DFT-PBE predicts that TiNbGeSi3 in C222 (remark: doubtful: it includes the strain energy of another functional's geometry) has a ΔEf of -0.5 eV per atom.

DFT-r2SCAN predicts that Sr2ZrTiO6 in P4/mmm (remark: doubtful: it includes the strain energy of another functional's geometry) has a ΔEf of -3.5 eV per atom.

PBE+U gives GdPt2P2 in P4/nmm a ΔEf of -0.9 eV per atom.

vdW-DF-cx gives PtTiMo2Te8 in Pmm2 (remark: doubtful: it includes the strain energy of another functional's geometry) a ΔEf of -0.2 eV per atom.

DFT-PBEsol gives MgZrO3 in Pnma a ΔEf of -3.1 eV per atom.

DFT-PBEsol gives Au3Zn in R-3m (remark: doubtful: it includes the strain energy of another functional's geometry) a ΔEf of -0.1 eV per atom.

r²SCAN+SOC gives HfNb5N6 in P-31m (remark: doubtful: it includes the strain energy of another functional's geometry) a ΔEf of -1.2 eV per atom.

MACE-MPA-0 (machine-learned potential) gives Pt5S7Se3 in P3m1 (P3m1 atomic arrangement with 10% mixed pairs) (remark: doubtful: it includes the strain energy of another functional's geometry) a ΔEf of -0.3 eV per atom.

DFT (LDA) gives YIn4N5 in I4/mmm (remark: doubtful: it includes the strain energy of another functional's geometry) a ΔEf of -0.4 eV per atom.

DFT (LDA) gives MoSSe in P-6m2 (P-6m2 order with 5% unlike pairs) (remark: doubtful: it includes the strain energy of another functional's geometry) a ΔEf of -0.9 eV per atom.

MACE-MPA-0 (machine-learned potential) predicts that Sr2RuHfO6 in P4/mmm has a ΔEf of -2.7 eV per atom.

SevenNet-l3i5 (machine-learned potential) predicts that WNbS4 in P-6m2 (remark: doubtful: it includes the strain energy of another functional's geometry) has a ΔEf of -0.9 eV per atom.

rev-vdW-DF2 predicts that MgCuS2 in P4mm has a ΔEf of -0.6 eV per atom.

DFT-PBE predicts that Nb4BCS2 in P-3m1 has a ΔEf of -0.9 eV per atom.

DFT-PBE gives SrZrRu6Si4 in P6/mmm (remark: doubtful: it includes the strain energy of another functional's geometry) a ΔEf of -0.4 eV per atom.

DFT-PBEsol predicts that Ta6NbC7 in R-3m has a ΔEf of -0.7 eV per atom.

PBE+D3(BJ) gives Sb2S3 in C2/m a ΔEf of -0.3 eV per atom. As measured, Sb2S3 (Pnma) has a formation enthalpy of -129.7 kJ/mol, or -0.2689 eV/atom (powder, 298 K, direct synthesis calorimetry).

DFT-PBE predicts that HfZr in P-6m2 has a ΔEf of 0.0 eV per atom.

MACE-MPA-0 (machine-learned potential) gives CaLa2HfZn4 in R-3m a ΔEf of -0.2 eV per atom.

DFT (LDA) gives PbCdSeTe in R3m (remark: doubtful: it includes the strain energy of another functional's geometry) a ΔEf of -0.4 eV per atom.

PET-OMAD-S (machine-learned potential) predicts that AgBi2 in P6/mmm has a ΔEf of 0.2 eV per atom.

SevenNet-l3i5+D3(BJ) (machine-learned potential) predicts that MgCdSn2O6 in R3 has a ΔEf of -1.8 eV per atom.

DFT-PBEsol predicts that SrCaTi2O6 in Fm-3m has a ΔEf of -3.2 eV per atom.

DFT-PBE predicts that Cd2Zn2TeSe3 in Fmm2 has a ΔEf of -0.6 eV per atom.

PET-OMat-S (machine-learned potential) gives Ni3Ag in Fm-3m a ΔEf of 0.3 eV per atom.

DFT-PBE predicts that Sc2AsN in Cm (remark: doubtful: it includes the strain energy of another functional's geometry) has a ΔEf of -1.3 eV per atom.

optB86b-vdW gives C40 VSi2 in P6422 (remark: doubtful: it includes the strain energy of another functional's geometry) a ΔEf of -0.5 eV per atom. In experiments on it, the formation enthalpy is -122.2 kJ/mol (hexagonal, 298 K).

DFT (LDA) predicts that Mo4SeTe7 in P3m1 has a ΔEf of -0.3 eV per atom.

MACE-MPA-0 (machine-learned potential) gives Pt3CdO6 in Cmmm a ΔEf of -0.8 eV per atom.

DFT-r2SCAN gives MoWCo4 in P-6m2 (remark: doubtful: a missing or small moment may come from starting with too little spin, or none) a ΔEf of 0.2 eV per atom.

PBEsol+D3(BJ) gives MgSnO2 in P4mm a ΔEf of -1.9 eV per atom.

DFT-PBEsol predicts that delafossite AuAlO2 in R-3m has a ΔEf of -2.0 eV per atom.